At the LDA level, an isolated sheet of ordered WS0.5Se1.5 (P2/m) (1 layer) (remark: doubtful) shows an ionisation energy of 5.32 eV.

At the PET-OMat-S (machine-learned potential) level, WTe2 (Pmn21) (remark: doubtful: it includes the strain energy of another functional's geometry) shows a formation energy per atom of -0.07 eV per atom. Measurements on WTe2 (Pmn21) find a formation enthalpy of -38 kJ/mol (single crystal, 298.15 K, fluorine combustion calorimetry).

According to PBE+D3(BJ), the (11-20) facet of In2BAs3 (P3m1) (4.1 Å film) (remark: doubtful: it includes the strain energy of another functional's geometry) has a surface formation energy of 0.34 J m⁻².

At the PBE level, a (11-20) thin film of ordered Mg0.5Zn0.5O (about 8 Å thick ({110} on the underlying cubic axes), with Sn for the outermost Mg) shows a theoretical Eg of 1.90 eV.

According to PBE, RuCoAl4 (R-3m) has an electronic density of states near the Fermi level (within about 0.4 eV) of 0.525 states/eV per atom.

At the PBEsol level, the (100) facet of Nb2CTe (Imm2) (4.8 Å film) shows a WF of 4.04 eV.

According to PBE, the (001) facet of MnSe (Fm-3m) (7.9 Å film) (remark: not the ground state; doubtful: it includes the strain energy of another functional's geometry) has a surface formation energy of 0.16 J m⁻².

At the HSE06 level, YScCl6 (R3) shows a theoretical direct band gap of 5.691 eV.

At the r²SCAN+rVV10 level, the (100) facet of LaCu2Ge2 (I4/mmm) (6.4 Å film) shows an electronic density of states near the Fermi level (within about 0.2 eV) of 0.514 states/eV per atom.

At the r2SCAN level, the (110) facet of CsCl-type ScAl (11.8 Å film) (remark: doubtful: it includes the strain energy of another functional's geometry) shows a surface formation energy of 1.38 J m⁻².

According to r2SCAN, the (010) facet of Ga3AlN2P2 (Cm) (7.0 Å film) has a surface formation energy of 0.91 J m⁻².

According to PET-OMat-S+D3(BJ) (machine-learned potential), BiSbSTe2 (R3m) (remark: without LO-TO splitting) has a highest phonon wavenumber at q = 0 (without LO–TO splitting) of 207 1/cm.

At the revPBE level, the (110) facet of MnCoPdNi (Pmm2) (4.2 Å film) shows a WF of 4.50 eV.

At the PET-OMAD-S (machine-learned potential) level, InGa2AlSb2As2 (Cm) shows a cell volume per atom of 27.0 A^3/atom.

According to PBEsol, an isolated sheet of Al3BN4 has a max. Γ phonon freq. (computed cell) of 1045 1/cm.

According to LDA, a substitutional antimony impurity at the tin site in SnC7 (P-43m) (1 in 4) (remark: doubtful: the cell isn't fully relaxed) has a ΔE_sub of 2.17 eV.

At the rev-vdW-DF2 level, a sheet of Ge2SSe (P21/m) (2 layers) shows an average nearest-neighbour interatomic distance of 2.478 Å, an out-of-plane distance between the outermost atoms of 7.754 Å and an average interlayer distance d of 5.211 Å.

According to LDA, an isolated sheet of rhombohedral GeSe (2 layers) (remark: doubtful) has an E_vac − E_CBM of 4.69 eV. Measurements on GeSe (Pnma) find an electron affinity of 4.27 eV (ionisation energy less the band gap).

According to MEAM (force field), PtNi6 (C2/m) (remark: without LO-TO splitting) has a highest phonon wavenumber at q = 0 (without LO–TO splitting) of 270 1/cm.

At the PBE level, ordered PdGe0.5Si0.5 (Pmn21) shows an electronic density of states near the Fermi level (within about 0.2 eV) of 0.251 states/eV per atom.

According to LDA, MoPI (P63mc) has an electronic density of states near the Fermi level (within about 0.2 eV) of 0.257 states/eV per atom.

At the PBEsol level, In5SbPAs3 (P1) shows a cell volume per atom of 28.9 A^3/atom.

According to PBE, the (010) facet of Zr3WRu2Si3 (Amm2) (17.8 Å film) has an average nearest-neighbour interatomic distance of 2.579 Å, a slab thickness between the outermost nuclei of 16.43 Å and a closest atom–atom distance of 2.406 Å.

At the HSE06@PBE level, a neutral selenium vacancy (site 7 of 7) in W3MoSSe7 (P3m1) (36-atom cell) shows a theoretical largest spacing between adjacent energy levels near the Fermi level of 1.125 eV and a theoretical energy gap between occupied and unoccupied states of 1.125 eV.